Computed values

LAK gives CsCl-type ZrIr a volume per atom of 18 Å^3/atom. As measured, it has a volume of 18.26 Å³/atom (diffraction).
WC predicts that K₂AuAlI₆ (P4/mmm) has a volume per atom of 37 Å^3/atom.
PET-OMat-S+D3(BJ) (machine-learned potential) predicts that orthorhombic silicon diselenide (Ibam) ((100) biaxial strain, ε = +3%) has a volume per atom of 28 Å^3/atom. As measured, unstrained SiSe2 (Ibam) has a volume of 28.25 Å³/atom (diffraction).
PET-OMAD-S+D3(BJ) (machine-learned potential) gives PbSiP2 (R3m) a volume per atom of 24 Å^3/atom.
MACE-MPA-0 (machine-learned potential) gives Pb2SnZrS2O4 (I4/m) a volume per atom of 18 Å^3/atom.
GGA-PBE gives Si₂GeO₆ (C2) (-0.75% axial strain in the [100] direction) a volume per atom of 14 Å^3/atom.
MACE-MPA-0 (machine-learned potential) predicts that Hg₂BiBr (R3̄m) has a volume per atom of 31 Å^3/atom.
rev-vdW-DF2 predicts that CdHgS2 (R3m) has a volume per atom of 24 Å^3/atom.
CHGNet 0.3.0 (machine-learned potential) gives Y₂Sc₂AlIn₃N₈ (P2) (+0.75% axial strain in the [001] direction) a volume per atom of 13 Å^3/atom.
PET-OMat-S (machine-learned potential) predicts that Ta₃NbV₂N₆ (P321) ((0001) biaxial strain, ε = +0.8%) has a volume per atom of 11 Å^3/atom.
non-SCC DFTB (tight binding) predicts that silica (P1) ((001) biaxial strain, ε = -2.4%) has a volume per atom of 16 Å^3/atom. Experimentally, unstrained SiO2 (P1) has a volume of 14.74 Å³/atom (diffraction).
rev-vdW-DF2 predicts that Hf₂ZrTi₃N₆ (Cm) has a volume per atom of 11 Å^3/atom.